Q: What does DFT-PBEsol give for the (101) L10 NiFe surface (P4/mmm) (d$_{slab}$ = 6.1 Å)?
A: The magnetic moment is 1.69 μB per atom.

Q: What does LAK give for the (11$\bar{2}$0) ordered PbS$_{0.5}$Te$_{0.5}$ surface (R$\bar{3}$m) (d$_{slab}$ = 8.9 Å)?
A: The electron affinity is 3.30 eV.

Task: estimate the HSE06@PBE result for the (010) ordered In$_{0.75}$Ga$_{0.25}$P$_{0.5}$As$_{0.5}$ surface (Cm) (d$_{slab}$ = 4.2 Å).
Answer: electron affinity 3.36 eV

Task: estimate the DFT (LDA) result for an isolated sheet of ordered In$_{0.5}$Ga$_{0.5}$S (R3m) (thickness of 4 layers) (remark: doubtful).
Answer: ionization energy 6.40 eV

Q: What does DFT-PBE give for the (111) Cu$_{3}$Ni surface (Pm$\bar{3}$m) (d$_{slab}$ = 8.2 Å)?
A: The density of states within about 0.2 eV of the Fermi level is 0.543 states/eV per atom.

Q: What does DFT (LDA) give for the (11$\bar{2}$0) Al$_{2}$CTe surface (R3m) (d$_{slab}$ = 5.4 Å) (remark: doubtful: it includes the strain energy of another functional's geometry)?
A: The surface energy is 0.90 J/m².

Task: estimate the DFT-r2SCAN result for the (001) AuNiSn surface (I4/mmm) (d$_{slab}$ = 12.5 Å).
Answer: mean distance to the nearest neighbour 2.662 Å, distance between the film's outermost nuclei 9.904 Å and shortest distance between two atoms 2.627 Å

Q: What does DFT-PBE give for a thin film exposing the (10$\bar{1}$0) face of NbN (~8 Å thick, outermost Nb replaced by Hf)?
A: The work function is 3.85 eV.

Q: What does DFT-PBE give for the (001) rock-salt ZrN surface (Fm$\bar{3}$m) (d$_{slab}$ = 9.1 Å)?
A: The computed band gap is 0.00 eV.
In experiments on bulk ZrN (Fm-3m), the band gap is 0 eV (a metal, no gap).

Task: estimate the DFT-PBE result for the (11$\bar{2}$0) ordered Cd$_{0.8}$Hg$_{0.2}$S surface (R3m) (d$_{slab}$ = 6.3 Å).
Answer: surface energy 0.34 J/m²

Task: estimate the DFT-PBEsol result for the (010) m-ZrO$_{2}$ surface (d$_{slab}$ = 5.2 Å) (remark: doubtful: the cell's symmetry or starting geometry may have kept it from a lower structure).
Answer: ionization energy 3.80 eV

Q: What does DFT-PBE give for neutral interstitial O (O$_{i}$) in TaC (I4/mmm) (-1.6% biaxial (001) strain, 32-atom supercell, C-rich conditions)?
A: The formation energy is 2.86 eV.

Q: What does DFT-PBEsol give for a thin film exposing the (001) face of LiBr (~14 Å thick, outermost Li replaced by Na)?
A: The mean distance to the nearest neighbour is 2.700 Å, the height between the outermost atoms is 11.33 Å and the distance from a replaced site to the nearest atom of the rest of the film is 2.707 Å.

Q: What does DFT-r2SCAN give for the (101) Hf$_{2}$Si surface (I4/mcm) (d$_{slab}$ = 10.0 Å)?
A: The density of states within about 0.2 eV of the Fermi level is 0.531 states/eV per atom.

Task: estimate the DFT-PBE result for Mg3Zn2O5 (I4/mmm).
Answer: formation energy -2.12 eV per atom

Q: What does DFT-r2SCAN give for Ru$_{2}$PtNi (P4mm) (remark: doubtful: it includes the strain energy of another functional's geometry)?
A: The formation energy is 0.04 eV per atom.

Q: What does DFT-PBE give for the (100) surface of HfTi5N6 (C2/m) (13.5 Å film)?
A: The density of states within about 0.2 eV of the Fermi level is 0.388 states/eV per atom.

Q: What does PET-OMAD-S (machine-learned potential) give for NbSiC$_{2}$ (R3m)?
A: The bulk modulus is 196 GPa.

Task: estimate the DFT (LDA) result for a thin film exposing the (11$\bar{2}$0) face of CoAg (~8 Å thick ({110} of the parent cubic lattice), outermost Ag replaced by Pd).
Answer: magnetic moment 0.95 μB per atom

Task: estimate the DFT-PBE result for the (001) MnAu$_{2}$ surface (I4/mmm) (d$_{slab}$ = 13.0 Å) (remark: doubtful: it includes the strain energy of another functional's geometry).
Answer: surface energy 1.19 J/m²

Q: What does DFT-r2SCAN give for Ba2N (R-3m)?
A: The lattice constant a is 4.008 Å, the lattice constant c is 22.93 Å, the density is 4.509 g/cm³, the mean distance to the nearest neighbour is 2.752 Å and the shortest distance between two atoms is 2.752 Å.
When Ba2N (R-3m) is measured, a = 4.029, c = 22.425 Å (293 K).

Task: estimate the DFT-PBE result for the (10$\bar{1}$0) Hf$_{3}$CN$_{2}$ surface (P6$_{3}$22) (d$_{slab}$ = 14.2 Å).
Answer: work function 3.23 eV

Task: estimate the DFT-PBEsol result for the (11$\bar{2}$0) BaGa$_{4}$Sn surface (P3m1) (d$_{slab}$ = 7.1 Å).
Answer: mean distance to the nearest neighbour 2.795 Å, distance between the film's outermost nuclei 5.250 Å and shortest distance between two atoms 2.596 Å

Task: estimate the SCAN result for ordered RbCaCl$_{2.5}$Br$_{0.5}$ (Cmmm) (remark: doubtful: it includes the strain energy of another functional's geometry).
Answer: formation energy -2.52 eV per atom